C14H14N2O4 (space group P-1) by r2SCAN + SOC → r2SCAN band gap with spin-orbit coupling 3.17 eV
C10H9AuBrNS (space group P-1) by r2SCAN + SOC → r2SCAN band gap with spin-orbit coupling 3.10 eV
chalcopyrite-type CuPN2 by r2SCAN + SOC → r2SCAN band gap with spin-orbit coupling 2.12 eV
Cd3PI2Cl (space group Pm) by r2SCAN + SOC → r2SCAN band gap with spin-orbit coupling 1.64 eV
CsYbBr3 (space group Pm-3m) by r2SCAN + SOC → r2SCAN band gap with spin-orbit coupling 0.44 eV
C4H4N8 (space group P2_1/c) by r2SCAN + SOC → r2SCAN band gap with spin-orbit coupling 2.48 eV
LiTlAgCl3 (space group P2_1/m) by r2SCAN + SOC → r2SCAN band gap with spin-orbit coupling 3.30 eV
tetragonal WO3 (space group P4/ncc) by r2SCAN + SOC → r2SCAN band gap with spin-orbit coupling 1.49 eV [measured: WO3 (monoclinic, P21/c): band gap 2.8 eV]
SbAsSe3 (space group Pnma) by r2SCAN + SOC → r2SCAN band gap with spin-orbit coupling 0.64 eV
Cs2YbMgAs2 (space group P-4m2) by r2SCAN + SOC → r2SCAN band gap with spin-orbit coupling 0.00 eV
Ag2TeSe2S (space group Cmc2_1) by r2SCAN + SOC → r2SCAN band gap with spin-orbit coupling 1.32 eV
Rb3SrMg2F9 (space group P-3m1) by r2SCAN + SOC → r2SCAN band gap with spin-orbit coupling 7.64 eV
Na2HgZnBr6 (space group R32) by r2SCAN + SOC → r2SCAN band gap with spin-orbit coupling 2.83 eV
RbAg2Br3 (space group Cmcm) by r2SCAN + SOC → r2SCAN band gap with spin-orbit coupling 2.41 eV
LaZn3P3 (space group P6_3/m) by r2SCAN + SOC → r2SCAN band gap with spin-orbit coupling 0.78 eV [measured: LaZn3P3 (hexagonal ScAl3C3-type, P63/mmc): band gap 0.4 eV (powder, UV-Vis diffuse reflectance)]
NaCaSb (space group P-62m) by r2SCAN + SOC → r2SCAN band gap with spin-orbit coupling 1.23 eV